First-principles data

- MnNb4S8 (P6_3/mmc): r²SCAN volume 19 Å³ per atom [experiment: volume 18.39 Å³/atom (diffraction)]